Calculated properties

Q: What does RPBE give for Al3 O6 Y1 (C2/m, No. 12)?
A: The computed largest spacing between adjacent energy levels near the Fermi level is 4.477 eV and the computed HOMO-LUMO gap is 4.477 eV.

Task: estimate the DFT-PBE result for lithium fluoride (I4/mmm, No. 139) (+0.5% biaxial strain in the (001) plane).
Answer: computed largest spacing between adjacent energy levels near the Fermi level 8.785 eV and computed HOMO-LUMO gap 8.785 eV
In experiments on unstrained LiF (Fm-3m), the band gap is 13.7 eV (single crystal, direct).

Task: estimate the HSE06@PBE result for a hydrogen dopant on an oxygen site in beta-cristobalite silica (I4̄2d, No. 122) (site fraction 1/16).
Answer: computed largest spacing between adjacent energy levels near the Fermi level 4.214 eV, computed HOMO-LUMO gap 2.121 eV, total spin moment ms of the cell 1 Bohr magnetons and maximum atom-resolved spin moment 0.200 Bohr magnetons
Experiment gives undoped SiO2 (phase not stated) a band gap of 9.0 eV (indirect).

Task: estimate the r2SCAN+rVV10 result for a neutral lead monovacancy (site 2 of 4) in ordered PbS₀.₅Se₀.₅ (P2/m, No. 10) (24-atom simulation cell).
Answer: computed largest spacing between adjacent energy levels near the Fermi level 0.722 eV and computed HOMO-LUMO gap 0.000 eV
When undoped PbS0.5Se0.5 (alloy, Fm-3m) is measured, the band gap is 0.33 eV (300 K).

Q: What does DFT-PBE give for a neutral sulfur-on-selenium antisite defect in Cd1 S1 Se1 Zn1 (P3m1, No. 156) (36-atom supercell, +1% in-plane biaxial strain, (0001)-oriented in the ordered crystal's frame)?
A: The computed largest spacing between adjacent energy levels near the Fermi level is 1.075 eV and the computed HOMO-LUMO gap is 1.075 eV.
As measured, Cd0.5Zn0.5S0.5Se0.5 (wurtzite, P63mc) has a band gap of 2.45 eV (film, 300 K, optical transmission).

Task: estimate the PBE0@PBE result for a cesium dopant on a rubidium site (site 3 of 3) in F12 O1 Rb2 Zr3 (R3̄m, No. 166) (site fraction 1/4).
Answer: computed largest spacing between adjacent energy levels near the Fermi level 8.757 eV and computed HOMO-LUMO gap 8.757 eV

Task: estimate the rev-vdW-DF2 result for ordered Ga₀.₈Al₀.₂As (Cm, No. 8).
Answer: computed largest spacing between adjacent energy levels near the Fermi level 0.534 eV and computed HOMO-LUMO gap 0.534 eV
Experimentally, Ga0.8Al0.2As (alloy, F-43m) has a band gap of 1.76 eV (film, low temperature, -400 mV bias, photocurrent onset).

Task: estimate the DFT-r2SCAN result for Mg2CdZn2O5 (Cm).
Answer: computed largest spacing between adjacent energy levels near the Fermi level 1.042 eV and computed HOMO-LUMO gap 1.042 eV